Within vdW-DF2, Ba$_2$O$_9$SrTi$_3$ [P$\bar{3}$m1] ([11$\bar{2}$0] axis strained uniaxially by -2%) is found to have a directional harmonic mean hole mass ⟨1/m$_h$*⟩⁻¹ of 1.226 m_0.
As measured, unstrained F3KMg (Pm-3m) has an electronic permittivity of 1.85 (single crystal, infrared reflectivity at room temperature) and a refractive index of 1.404 (at 632.8 nm). cubic perovskite F$_3$KMg ([110] axis strained uniaxially by +1.5%) was studied in PBEsol, where its lowest optical phonon frequency at Γ (imaginary shown as negative) equals 136.8 cm⁻¹, its average electronic part of the relative permittivity equals 2.094 and its n$_{avg}$ (long-wavelength limit, mean over directions) equals 1.447.
MoS$_8$VW$_2$ [Pmm2] (biaxially strained by +0.75% in the (010) plane) was studied in GFN1-xTB (tight binding), where its mean density of states in a window of roughly ±0.4 eV centred on E$_F$ equals 0.398 states/eV per atom, its energy relative to the unstrained structure equals 1.144 meV atom⁻¹ and its average of the two in-plane principal stresses (tension taken as positive) equals 1.310 GPa.
Within PBEsol+U, ScBi2FeO6 [R3] (+2.25% biaxial strain in the (0001) plane, other dimensions held) (remark: not the ground state) is found to have a maximum local spin moment of 4.237 μ_B.
Sb [Pm$\bar{3}$m] (2 GPa) was studied in LDA (remark: doubtful), where its mean density of states in a window of roughly ±0.2 eV centred on E$_F$ equals 0.484 states/eV per atom.
Within PBE, Ni$_3$Sb$_2$Sn$_2$ [C2/m] (under uniaxial strain of +1% in the [001] direction, other dimensions fixed) is found to have a mean density of states in a window of roughly ±0.2 eV centred on E$_F$ of 0.443 states/eV per atom, an energy relative to the unstrained structure of 0.856 meV atom⁻¹ and a σ (uniaxial, tension positive) of 1.434 GPa.
Within PET-OMAD-S (machine-learned potential), IIn$_4$O$_4$P [C2/m] ([100] axis strained uniaxially by +3%) is found to have an atomic volume of 19.1 A^3/atom.
Within PBEsol, K$_2$O$_3$Te [P$\bar{3}$] (biaxially strained by -4.5% in the (0001) plane) is found to have a calculated band gap of 3.39 eV.
MoS$_2$Se$_2$W [P3m1] (biaxially strained by -1.5% in the (0001) plane) was studied in PET-MAD-S 1.6+D3(BJ) (machine-learned potential), where its energy relative to the unstrained structure equals 6.997 meV atom⁻¹ and its average of the two in-plane principal stresses (tension taken as positive) equals -3.993 GPa.
Within PBE, AlGaInP$_3$ [Cm] is found to have a low-frequency dielectric constant of 12.6.
Within LDA, Co$_3$NiSi$_4$ [R3] ([0001] axis strained uniaxially by +2.4%) is found to have a mean density of states in a window of roughly ±0.2 eV centred on E$_F$ of 0.393 states/eV per atom, an energy relative to the unstrained structure of 5.700 meV atom⁻¹ and a σ (uniaxial, tension positive) of 7.242 GPa.
Be$_2$CLi$_2$S [P4mm] was studied in PBE+D3(BJ), where its bulk modulus equals 91 GPa.
Within PBEsol, N$_4$Nb$_2$TaZr [P4/mmm] is found to have a mean density of states in a window of roughly ±0.2 eV centred on E$_F$ of 0.442 states/eV per atom.
Co$_5$Pd [R32] was studied in SCAN (remark: doubtful: it includes the strain energy of another functional's geometry), where its heat of formation equals 0.03 eV atom⁻¹.
As measured, unstrained TiO2 (anatase, I41/amd) has an electron mass of 1 m_e (approximate). O$_2$Ti(B) (under uniaxial strain of +3.6% in the [001] direction, other dimensions fixed) was studied in GFN1-xTB (tight binding) (remark: doubtful), where its electron effective mass equals 2.55 m_0.
Within PBEsol, BrCs$_3$I$_2$ [C2/m] (3 GPa) is found to have a lattice parameter a of 17.88 Å, a b-axis length of 5.958 Å, a unit-cell parameter c of 10.33 Å, a D$_{calc}$ of 5.413 g/cc, a mean nearest-neighbour (NN) spacing of 3.593 Å and a shortest bond length from Br to its first coordination sphere of 3.549 Å.
Within MACE-MPA-0 (machine-learned potential), CuIn$_2$Sn$_3$ [P6$_3$/mmc] is found to have a bulk modulus of 43 GPa.
Within PBE+U, CsF$_6$MnRb$_2$ [P$\bar{1}$] is found to have a net spin moment of 0.40 μB per atom.
MgSiN2 [R3m] was studied in PW91, where its lowest optical phonon frequency at Γ (imaginary shown as negative) equals 188.0 cm⁻¹.
Within rev-vdW-DF2, P$_2$SbW$_2$ [P6$_3$/mmc] is found to have a D$_{calc}$ of 10.89 g/cc, a mean nearest-neighbour (NN) spacing of 2.517 Å, a lattice parameter a of 3.201 Å, a unit-cell parameter c of 18.96 Å and a ⟨d⟩ from the W site to its 3 NNs of 2.442 Å.
ordered AlP$_{0.5}$As$_{0.5}$ [P$\bar{4}$m2] was studied in GFN1-xTB (tight binding), where its atomic volume equals 21.5 A^3/atom.
Within SCAN, HfMo$_3$N$_4$ [P2/m] is found to have a mean density of states in a window of roughly ±0.2 eV centred on E$_F$ of 0.439 states/eV per atom.
Within PBE, CrMnO$_4$ [Cmmm] ([001] axis strained uniaxially by +0.8%) is found to have a mean density of states in a window of roughly ±0.2 eV centred on E$_F$ of 0.298 states/eV per atom, a spin polarization near the Fermi level of -77.89 %, a maximum local spin moment of 2.497 μ_B, an energy relative to the unstrained structure of 0.580 meV atom⁻¹ and a σ (uniaxial, tension positive) of 2.799 GPa.
Fe2Co4InAl [R-3m] (+3.6% biaxial strain in the (0001) plane) was studied in PBEsol, where its atomic volume equals 12.5 A^3/atom.